DFT results

AlNbTaW₅ (space group Pm); DFT-PBEsol; bulk modulus B: 257 GPa
Ag₃PdSb₄Sr₂ (space group P4̄m2), nickel at the silver position (Ni(Ag)) (5-fold site), 6.67% Ni substitution; HSE12; near-Fermi-level density of states (DOS, window half-width ≈ 0.4 eV): 0.301 states/eV per atom
CaHf₂N₄Sc (space group Imma), neutral vacant hafnium site (Va(Hf)) (site 2 of 2), supercell size: 32 atoms; DFT (r2SCAN); near-Fermi-level density of states (DOS, window half-width ≈ 0.4 eV): 0.094 states/eV per atom
As₃GeIr₄La₂ (space group P4̄m2), gallium at the germanium position (Ga(Ge)), on 1 of 4 sublattice sites; DFT-PBEsol; ΔE_sub: 0.13 eV
O₄PtSn (space group I4₁md), (110) surface plane, film 6.9 angstroms in thickness; HISS+SOC (remark: doubtful: it includes the strain energy of another functional's geometry); surface energy per unit area: 1.93 J/m^2
Bi₃Pd₄ (space group I4/mmm); DFT (r2SCAN); cell parameter a: 3.559 angstrom; unit cell dimension c: 22.24 angstrom
MgB7 (space group Imma), Zn incorporated on the B sublattice (site 1 of 5), 1/28 substitution; hybrid DFT (HSE06); calculated largest energy gap near the Fermi level: 1.011 eV; calculated energy gap between occupied and unoccupied states: 0.000 eV [experimental value: undoped MgB7 (Imma): band gap 1.9 eV (single crystal, UV-vis spectroscopy)]
CsPdRbSe₂ (space group Imm2), (010) surface plane, film 19.0 angstroms in thickness; DFT-PBEsol; calculated Eg (direct): 0.634 eV
Ge₃LaTi (space group P6₃/mmc), neutral vacant germanium site (Va(Ge)), 30-atom host supercell, chemical potentials taken from the elemental phases; optB88-vdW (remark: doubtful: it includes the strain energy of another functional's geometry); formation energy E_f: 1.92 eV
FeCo4PtNi6 (space group Immm); DFT (r2SCAN); mass per unit volume: 10.37 g/cm^3; mean nearest-neighbour (NN) spacing: 2.449 angstrom; cell parameter a: 3.493 angstrom; cell length b: 7.277 angstrom; unit cell dimension c: 10.57 angstrom; mean interatomic distance between platinum and its 12 nearest neighbouring atoms: 2.557 angstrom
In₅Ni₂Zr (space group I4/mmm), (100) surface plane, film 8.6 angstroms in thickness; DFT-PBEsol; work function Φ: 4.33 eV
BIn₄Sb₅ (space group Cm), cadmium at the indium position (Cd(In)) (site 1 of 2), on 1 of 12 sublattice sites; DFT (r2SCAN); near-Fermi-level density of states (DOS, window half-width ≈ 0.4 eV): 0.188 states/eV per atom
Ni₄Rh₅ (space group I4/mmm), (101) surface plane, film 13.2 angstroms in thickness; hybrid DFT (HSE06); work function Φ: 4.43 eV
CoCuSn₂ (space group P6̄m2), (112̄0) surface plane, film 10.0 angstroms in thickness; hybrid DFT (HSE06) (remark: doubtful: it includes the strain energy of another functional's geometry); surface energy per unit area: 0.35 J/m^2
MnNi₃Pd (space group C2); DFT (r2SCAN); near-Fermi-level density of states (DOS, window half-width ≈ 0.4 eV): 0.762 states/eV per atom; spin polarization near the Fermi level: -60.37 %; maximum atom-resolved spin moment: 3.776 Bohr magnetons
F₆FeNb (space group Fm3̄m), neutral vacant niobium site (Va(Nb)), supercell size: 32 atoms; DFT-PBEsol; near-Fermi-level density of states (DOS, window half-width ≈ 0.4 eV): 0.334 states/eV per atom; spin polarization near the Fermi level: -52.92 %; total magnetic moment per cell: 16.99 Bohr magnetons; maximum atom-resolved spin moment: 3.588 Bohr magnetons
Mo₃TiV₄ (space group P4/mmm); DFT (r2SCAN); cell parameter a: 4.331 angstrom; unit cell dimension c: 6.158 angstrom
TaNb3Ni4 (space group I4mm); DFT (LDA) (remark: doubtful: it includes the strain energy of another functional's geometry); heat of formation: -0.16 eV per atom
Al₄Ga₂La (space group Cmmm), (100) surface plane, film 10.6 angstroms in thickness; r2SCAN+SOC; near-Fermi-level density of states (DOS, window half-width ≈ 0.2 eV): 0.410 states/eV per atom
η-carbide-type Cu₂OTi₄; DFT (LDA); near-Fermi-level density of states (DOS, window half-width ≈ 0.4 eV): 0.987 states/eV per atom; maximum atom-resolved spin moment: 0.000 Bohr magnetons
SrMgSc2Au4 (space group R-3m), Ti substituting for Sc, 1 in 8; r2SCAN+SOC (remark: doubtful: it includes the strain energy of another functional's geometry); ΔE_sub: 1.06 eV
In₄Sc₄Y₅ (space group I4/m), (101) surface plane, film 8.8 angstroms in thickness; r2SCAN+D3(BJ); calculated band gap Eg: 0.00 eV
matlockite-type ClOY, (100) surface plane, film 5.8 angstroms in thickness; DFT (LDA); valence band maximum below the vacuum level: 6.27 eV
ClSbSe (space group R3̄m), 2D sheet, 1L; HSE06+BSE; Eb^exc of the direct-exciton ground state: 0.656 eV; E_opt (first bright exciton): 1.844 eV